Computed values

Mg2AsI (space group R3m, No. 160) | PBE+D3(BJ) (remark: doubtful) | harmonic average of the effective mass of holes over crystal directions 0.345 m_0
magnesium zinc oxide (Mg2Zn3O5) (space group I-4m2, No. 119), uniaxially strained by -0.75% along [001] | DFT (LDA) | conduction-band effective mass 0.23 m_0
indium aluminum oxide (InAlO3) (space group C2/m, No. 12) | DFT-PBE | conduction-band effective mass 0.24 m_0
In4Ga3P2As5 (space group R3m), +2.4% biaxial strain in the (0001) plane | DFT-PBE | out-of-plane strain normal to (0001) -1.191 %
phenacite-type Ge3N4 | RPBE+D3 | calculated smallest valence-to-conduction band gap at the same k-point 2.228 eV
Ti3Co3Ge2Si (space group P-62m, No. 189) | MACE-MPA-0 (machine-learned potential) | bulk elastic modulus 182 GPa
magnesium titanium sulfide (MgTiS3) (space group Cm, No. 8) | DFT (r2SCAN) (remark: doubtful: the gap is so narrow that the bands may be inverted) | conduction-band effective mass 0.61 m_0
Co6ZnGeC2 (space group P4/mmm, No. 123), under biaxial strain of -0.8% in the (001) plane | PET-OMAD-S (machine-learned potential) | energy difference ΔE with respect to the unstrained lattice 1.971 meV per atom | mean in-plane stress σ∥ (positive = tensile) -3.938 GPa
lithium nickel niobium oxide (Li3Ni4NbO8) (space group C2/m, No. 12), moments aligned ferromagnetically | DFT-PBE | volume 9 Å³/atom
In2PBr (space group R3m, No. 160) | DFT (LDA) | conduction-band effective mass 0.22 m_0
hexagonal BN, under biaxial strain of +1.5% in the (0001) plane | DFT (LDA) | energy difference ΔE with respect to the unstrained lattice 13.22 meV per atom | mean in-plane stress σ∥ (positive = tensile) 15.82 GPa
ruthenium boride (RuB4) (space group Pnnm, No. 58), uniaxially strained by -1.2% along [100] | DFT-PBE | d_max from B to its first coordination shell 2.227 Å | mean lateral strain ε_lat 0.393 %
lanthanum lutetium aluminum oxide (La2LuAlO6) (space group C2/m, No. 12), uniaxially strained by -3.6% along [010] | DFT (r2SCAN) | volume 13 Å³/atom
TiInN2 (space group P4/mmm) | RPBE | bulk elastic modulus 179 GPa
lanthanum yttrium ruthenium phosphide (LaYRu4P4) (space group C2/m, No. 12) | DFT-PBEsol (remark: doubtful: it includes the strain energy of another functional's geometry) | heat of formation -1.1 eV/atom
lanthanum rhodium germanide (LaRhGe3) (space group I4mm, No. 107), under biaxial strain of +2.4% in the (110) plane | MACE-MPA-0 (machine-learned potential) | energy difference ΔE with respect to the unstrained lattice 11.18 meV per atom | mean in-plane stress σ∥ (positive = tensile) 3.616 GPa
galena (PbS) (space group Fm-3m, No. 225) | DFT (LDA) | G_VRH 35.36 GPa | isotropic Young's modulus in the Voigt–Reuss–Hill (VRH) scheme 89.84 GPa | single-crystal elastic constant C11 163.8 GPa | single-crystal elastic constant C12 15.92 GPa | single-crystal elastic constant C44 20.50 GPa | Voigt-Reuss-Hill Poisson ratio ν_VRH 0.270; vs experiment: shear modulus 33 GPa (cubic, polycrystal, 293 K), Young's modulus 70.2 GPa (300 K, from measured sound speeds, ultrasonic pulse-echo), C11 124 GPa (300 K), C12 29.8 GPa (galena, single crystal, 298 K), C44 24.8 GPa (galena, single crystal, 298 K), Poisson's ratio 0.267 (treated as isotropic solid)
ScTaN2 (space group P63/mmc) | DFT-PBEsol | lattice parameter along the a axis 3.044 Å | unit-cell parameter c 10.51 Å | crystallographic density Dx 10.00 g/cc | average nearest-neighbour interatomic distance 2.193 Å; vs experiment: a = 3.053, c = 10.569 Å (ScMN2-type (inverse MAX phase), powder X-ray diffraction)
MoSeS (space group P-6m2, No. 187), +1.5% biaxial (0001) strain at constant perpendicular cell length | HSE06@PBE | calculated band-gap energy 0.9 eV; vs experiment: MoSeS (P3m1): optical gap 1.68 eV (film, 1 layer, photoluminescence)
HgZnSSe (space group R3m, No. 160) | Stillinger-Weber (force field) | G_VRH 28.27 GPa | isotropic Young's modulus in the Voigt–Reuss–Hill (VRH) scheme 74.82 GPa | single-crystal elastic constant C11 110.9 GPa | single-crystal elastic constant C12 51.19 GPa | single-crystal elastic constant C13 48.55 GPa | single-crystal elastic constant C33 117.2 GPa
intermetallic Fe3Co2Pd (space group P-3m1, No. 164) | SevenNet-0 (machine-learned potential) | G_VRH 52.12 GPa | isotropic Young's modulus in the Voigt–Reuss–Hill (VRH) scheme 139.5 GPa | single-crystal elastic constant C11 227.8 GPa | single-crystal elastic constant C12 108.4 GPa | single-crystal elastic constant C13 76.60 GPa | single-crystal elastic constant C33 319.9 GPa
scandium indium gallium nitride (Sc3InGaN5) (space group I4mm, No. 107), uniaxially strained by +0.5% along [001] | DFT-PBE | energy difference ΔE with respect to the unstrained lattice 0.204 meV per atom | uniaxial stress (+ tensile, − compressive) 1.095 GPa
wurtzite GeC (space group P63mc, No. 186), initialized in the wurtzite phase | AM05 (remark: doubtful: it includes the strain energy of another functional's geometry) | heat of formation 0.4 eV/atom
Ta3AlC2 MAX phase, under biaxial strain of +0.75% in the (10-10) plane | SevenNet-0 (machine-learned potential) | volume 13 Å³/atom; vs experiment: unstrained Ta3AlC2 (P63/mmc): volume 13.32 Å³/atom (293 K, diffraction)